DFT results

## ScAu2 intermetallic in No. 139
r²SCAN results
volume: 18 Å^3/atom

## Mg2WO5 in Cmcm
r²SCAN results
rigidity modulus: 63 GPa
Young's modulus E: 163 GPa

## NdNiO3 in Pnma
r²SCAN results
width of the energy window where the principal components of Re ε differ in sign: 0.00 eV
chroma C*: 5
color coordinate L*: 57.4
color coordinate a*: 1
b* value: 5
lowest of the three principal plasma energies: 2.83 eV

## Ba3Y4O9 in R32
r2SCAN0 results
calculated Eg: 5.8 eV
observed: Ba3Y4O9 (R3): band gap = 5.59 eV (powder, diffuse reflectance)

## ScSbS3 in No. 11
r²SCAN results
formation energy: -1.2 eV atom⁻¹

## Ti3GeN2 in No. 194
GGA-PBEsol results
electron-phonon-coupling-weighted log-average phonon energy: 33.0 meV
London penetration depth λL in the clean limit: 66 nm
intrinsic coherence length ξ0: 239 nm
relative width of the superconducting gap distribution on the Fermi surface: 60 %
electron–phonon coupling constant times mean square phonon energy: 811 meV²

## lanthanum scandium oxide La3Sc5O12 in No. 230
r²SCAN results
mass per unit volume: 4.86 g/cm^3
decomposition energy ΔEd (compound minus competing phases): 81 meV per atom
E_coh per atom: 7.06 eV atom⁻¹

## lithium holmium phosphide Li3HoP2 in No. 164
r2SCAN+rVV10 results
rigidity modulus: 59 GPa
Young's modulus E: 138 GPa

## gallium bismuth arsenide Ga2BiAs in No. 122, temperature: 300, mass of: Bi, mass: 121.8
Boltzmann equation in r2SCAN+rVV10, with Bi's mass set to 121.8 results
remark: without scattering by electrons
κl,b (300 K, BTE, r2SCAN, mass substitution on one element): 14.41 W/(m·K)
κL along c at 300 K (r2SCAN BTE, mass of one atomic species changed): 13.22 W/(m·K)

## SrHfTeO6 in No. 149
r²SCAN results
static k value: 10

## Cr3(PO4)2 in No. 14, temperature: 300
Boltzmann equation in PET-OMat, on a structure that the potential relaxed and DFT didn't results
average phonon linewidth as a percentage of frequency at 300 K from a BTE calculation with a machine learning potential (MLP): 1.76 %
wave-like tunneling fraction of κL at 300 K from the Boltzmann transport equation with a machine learning potential: 8.14 %
relative contribution of four-phonon processes to the scattering of heat-carrying modes at 300 K, from the Boltzmann transport equation with a machine-learned potential: 8.7 %
κ-weighted median phonon MFP (MLIP, BTE, 300 K): 24.4 nm

## AgHg2AlTe4 in I-42m, (001) surface
r²SCAN results
E_surf: 0.1 J m-2

## CdGa10O16 in R3m, temperature: 300, grain: 20, mass of: Cd, mass: 24.3
Boltzmann equation in r2SCAN, with Cd's mass set to 24.3 results
directionally averaged κL at 300 K from the r2SCAN phonon BTE with one element's mass altered: 7.92 W/(m·K)
r2SCAN Boltzmann-transport lattice thermal conductivity κl along the best-conducting direction at 300 K after mass substitution on one element: 9.02 W/(m·K)
lowest directional κL at 300 K (r2SCAN, phonon BTE, mass of one element altered): 7.37 W/(m·K)
lattice thermal conductivity anisotropy κ_max/κ_min at 300 K with one element's mass changed (BTE, r2SCAN): 1.22
isotopically pure average lattice thermal conductivity at 300 K (r2SCAN, BTE, one element's mass changed): 7.96 W/(m·K)
average frequency-normalised phonon broadening at 300 K from Boltzmann transport in r2SCAN with a modified mass for one element: 2.10 %

## Pt2InSe3 in P-3m1, temperature: 300, mass of: Se, mass: 195.0
Boltzmann equation in r2SCAN, with Se's mass set to 195 results
remark: without scattering by electrons; metallic, and in good metals electrons carry most of the heat; the lattice part leaves out scattering by electrons, so may be too high
directionally averaged κL at 300 K from the r2SCAN phonon BTE with one element's mass altered: 1.58 W/(m·K)
r2SCAN Boltzmann-transport lattice thermal conductivity κl along the best-conducting direction at 300 K after mass substitution on one element: 2.01 W/(m·K)
lowest directional κL at 300 K (r2SCAN, phonon BTE, mass of one element altered): 0.70 W/(m·K)
lattice thermal conductivity anisotropy κ_max/κ_min at 300 K with one element's mass changed (BTE, r2SCAN): 2.86
isotopically pure average lattice thermal conductivity at 300 K (r2SCAN, BTE, one element's mass changed): 1.59 W/(m·K)
lattice thermal conductivity along the a axis at 300 K from the Boltzmann transport equation in r2SCAN with the atomic mass of one element changed: 2.01 W/(m·K)

## Cu3TaTe2Se2 in No. 35, (0 0 1)-oriented surface
r²SCAN results
E_surf: 0.4 J m-2

## aluminum antimonide AlSb
r²SCAN results
mass per unit volume: 4.19 g/cm^3
decomposition energy ΔEd (compound minus competing phases): -266 meV per atom
E_coh per atom: 3.33 eV atom⁻¹
observed: density = 4218 kg/m³ (298 K), cohesive energy = 652 kJ/mol (heats of formation)

## Sr3AlSb3 in Cmce
HSE06 with independent particles results
electronic dielectric constant ε∞ (HSE06, IPA): 8.89
optical absorption coefficient at 193 nm (HSE06 bands): 134.81 per μm

## Mn2Ir intermetallic in No. 65
r²SCAN results
rigidity modulus: 110 GPa
Young's modulus E: 271 GPa

## SrLaFeSnO6 in No. 7
r2SCAN+U, with HSE06's ε∞ results
static k value: 23

## MgAg5Hg2 in Pbam
r2SCAN+rVV10 results
mass per unit volume: 11.12 g/cm^3
decomposition energy ΔEd (compound minus competing phases): 5 meV per atom
E_coh per atom: 2.46 eV atom⁻¹
DOS(EF): 0.25 per eV per atom

## zirconium iron silicide ZrFe3Si2 in No. 12
r²SCAN results
rigidity modulus: 75 GPa
Young's modulus E: 193 GPa

## Ga4SnSb2Se in No. 121
G0W0@r2SCAN (with r2SCAN's spin-orbit coupling added) results
calculated smallest direct gap from G0W0 with spin-orbit coupling: 0.38 eV
calculated direct QP gap minus fundamental QP gap (G_0W_0, SOC included): 0.00 eV

## zinc beryllium telluride ZnBe2Te3 in No. 44, temperature: 300
HSE results
lattice thermal conductivity along the most conductive direction at 300 K from the Boltzmann transport equation with HSE06: 25.10 W/(m·K)
average isotopically pure lattice thermal conductivity at 300 K (BTE, HSE06): 23.60 W/(m·K)
four-phonon scattering fraction for heat-carrying phonons at 300 K (BTE, HSE06): 8.2 %
κ-weighted median phonon MFP (HSE06, BTE, 300 K): 167.3 nm
aa component of the lattice thermal conductivity tensor at 300 K (phonon Boltzmann equation, DFT-HSE06): 18.88 W/(m·K)
HSE06 phonon thermal conductivity in the b direction at 300 K from Boltzmann transport theory: 25.10 W/(m·K)

## GaAlAsP in No. 160, temperature: 300
HSE results
lattice thermal conductivity along the most conductive direction at 300 K from the Boltzmann transport equation with HSE06: 52.16 W/(m·K)
average isotopically pure lattice thermal conductivity at 300 K (BTE, HSE06): 48.87 W/(m·K)
four-phonon scattering fraction for heat-carrying phonons at 300 K (BTE, HSE06): 8.3 %
κ-weighted median phonon MFP (HSE06, BTE, 300 K): 195.8 nm
aa component of the lattice thermal conductivity tensor at 300 K (phonon Boltzmann equation, DFT-HSE06): 52.16 W/(m·K)
HSE06 phonon thermal conductivity in the b direction at 300 K from Boltzmann transport theory: 52.16 W/(m·K)